Simulation summary

## Ni2Co5Si2Ge2 in P3m1, +2% axial strain in the [11-20] direction
LDA results
near-Fermi-level density of states (DOS, window half-width ≈ 0.4 eV): 0.918 states/eV per atom
spin polarisation near the Fermi level: -11.15 %
maximum local spin moment: 0.363 Bohr magnetons

## CuAg2Sn4 in C2/m
optB88-vdW results
near-Fermi-level density of states (DOS, window half-width ≈ 0.2 eV): 0.357 states/eV per atom

## C4Br6 in C2/m
LDA results
lowest optical phonon frequency at Γ (imaginary shown as negative): -29.29 cm-1

## CIN in R3m
SevenNet-0+D3(BJ) (machine-learned potential) results
formation energy from the elements: 0.34 eV/atom
lab value: formation enthalpy = 0.5738 eV/atom (298.15 K)

## GaAl5P4As2 in Cm, +2% biaxial strain in the (001) plane
PBEsol results
directional harmonic mean hole mass ⟨1/mh*⟩⁻¹: 0.337 m0
E(ε) − E(0): 7.306 meV/atom
average in-plane stress (tensile positive): 2.733 GPa

## CdMnGe2As4 in I-4
MACE-MPA-0 (machine-learned potential) results
atomic volume: 25.2 A^3/atom

## vanadium triiodide in C2/m
LDA results
remark: doubtful: it includes the strain energy of another functional's geometry
formation energy from the elements: -0.79 eV/atom
lab value: VI3 (phase not stated): formation enthalpy = -67 kcal/mol (298 K)

## SnZnSr in P-6m2
HSE03 results
remark: doubtful
Fermi-surface average of vF: 4.394 10⁵ m/s

## In3Se4 in R-3m, -3.6% axial strain in the [1-100] direction
HSE06+D3(BJ) results
calculated energy gap: 0.00 eV
lab value: In3Se4 (phase not stated): optical gap = 0.55 eV (approximate, self-doped n-type)

## PbBaNCl in Pmm2
rVV10 results
formation energy from the elements: -0.71 eV/atom

## Cd4SnS3Se2 in R3m
r2SCAN results
formation energy from the elements: -0.64 eV/atom

## C10Br8 in P21/c
PET-MAD-S 1.6+D3(BJ) (machine-learned potential) results
G_VRH: 3.79 GPa
Hill Young's modulus EH: 10.20 GPa
νH: 0.346

## Sn2PtS6 in P-3m1
r²SCAN+rVV10 results
crystal density: 5.340 g/cm^3
mean distance to the closest neighbouring atom: 2.509 angstrom
lattice parameter a: 3.621 angstrom
c: 17.12 angstrom
average distance from the Sn site to its 6 nearest neighbors: 2.561 angstrom

## PdCaF5 in Immm
PBEsol+DMFT results
largest paramagnetic-state d-shell local moment at long times: 0.678 Bohr magnetons
highest instantaneous on-site magnetic moment of the d electrons: 1.187 Bohr magnetons
quasiparticle mass enhancement: 2.327

## CuSrSe2 in Cmcm, +1.2% biaxial strain parallel to (001)
AM05 results
near-Fermi-level density of states (DOS, window half-width ≈ 0.2 eV): 0.144 states/eV per atom

## Hf2SSe3 in Pm
r²SCAN+rVV10 results
calculated lowest direct bandgap: 1.057 eV
lab value: Hf2SSe3 (alloy, P-3m1): band gap = 1.35 eV (300 K, optical absorption edge)

## Ag2Li in Fd-3m
HSE03 results
atomic volume: 19.9 A^3/atom

## La2Cu2Au3 in C2/m
PBEsol results
near-Fermi-level density of states (DOS, window half-width ≈ 0.2 eV): 0.603 states/eV per atom

## oxygen in P42/mnm
rev-vdW-DF2 results
atomic volume: 17.7 A^3/atom

## OsTiSr2O6 in Fm-3m
r2SCAN results
lattice parameter a: 7.843 angstrom
crystal density: 7.013 g/cm^3
mean distance to the closest neighbouring atom: 2.117 angstrom

## ZrIr2Pd in P4/mmm
vdW-DF-cx results
bulk elastic modulus: 260 GPa

## Al3NiPt2Hf3 in P-62m, +1.6% axial strain in the [0001] direction
LDA results
near-Fermi-level density of states (DOS, window half-width ≈ 0.2 eV): 0.320 states/eV per atom
E(ε) − E(0): 1.667 meV/atom
σ_uniaxial (tensile > 0): 1.504 GPa

## Co6PdGe4 in P3m1
SevenNet-0 (machine-learned potential) results
bulk elastic modulus: 120 GPa

## PtPbO3 in Cmcm
r2SCAN results
remark: doubtful: two programs disagree under PBEsol
bulk elastic modulus: 124 GPa